Computed values

Formula; Space group; Case; Functional; Result; experiment
intermetallic SrLa₂Ag₂Al₇; C2/m, No. 12; In incorporated on the Ag sublattice (In_Ag), substitution level 1/6; r2SCAN; "lattice constant a 9.955 angstrom; lattice parameter b 5.747 angstrom; unit-cell edge length c 9.640 angstrom; average distance from the dopant site to its 6 nearest neighbors 2.854 angstrom; relative variation of the volume per atom 1.036 %"; -
GaAlP₂ (gallium aluminum phosphide); Pmm2, No. 25; Sn incorporated on the Al sublattice (Sn_Al) (site 1 of 2), substitution level 1/6; r2SCAN; "lattice constant a 3.878 angstrom; lattice parameter b 11.74 angstrom; unit-cell edge length c 5.483 angstrom; average distance from the dopant site to its 4 nearest neighbors 2.554 angstrom; relative variation of the volume per atom 1.967 %"; -
K₂CuSb (potassium copper antimonide); Cmcm, No. 63; Cs incorporated on the K sublattice (Cs_K), substitution level 1/16; r2SCAN; "lattice constant a 10.63 angstrom; lattice parameter b 7.935 angstrom; unit-cell edge length c 6.268 angstrom; average distance from the dopant site to its 15 nearest neighbors 3.908 angstrom; relative variation of the volume per atom 1.566 %"; -
Zn₃Al₂Zr₃N₈ (zinc aluminum zirconium nitride); Cm, No. 8; -; r2SCAN; "lattice constant a 11.37 angstrom; lattice parameter b 6.853 angstrom; unit-cell edge length c 5.278 angstrom"; -
intermetallic BaFe₂Al₉; P6/mmm, No. 191; -; PBEsol; "lattice constant a 7.941 angstrom; unit-cell edge length c 3.895 angstrom"; a = 8.013, c = 3.934 Å (single crystal, 295 K, single-crystal XRD)
ζ′-Au₅Sn; -; Y incorporated on the Au sublattice (Y_Au) (next to 10 Au and 2 Sn), substitution level 1/20; PBEsol; "lattice constant a 5.150 angstrom; unit-cell edge length c 14.36 angstrom; average distance from the dopant site to its 12 nearest neighbors 3.006 angstrom; relative variation of the volume per atom 2.331 %"; -
Ba₄Zr₃O₁₀ (barium zirconium oxide); I4/mmm, No. 139; Na incorporated on the Ba sublattice (Na_Ba) (9-fold site), substitution level 1/8; r2SCAN; "lattice constant a 4.196 angstrom; unit-cell edge length c 30.17 angstrom; average distance from the dopant site to its 9 nearest neighbors 2.917 angstrom; relative variation of the volume per atom -0.673 %"; -
intermetallic TiAl₂; Cmmm, No. 65; vanadium incorporated on the Al sublattice (site 1 of 3), substitution level 1/24; r2SCAN; "lattice constant a 3.923 angstrom; lattice parameter b 12.01 angstrom; unit-cell edge length c 3.999 angstrom; average distance from the dopant site to its 12 nearest neighbors 2.773 angstrom; relative variation of the volume per atom -0.104 %"; -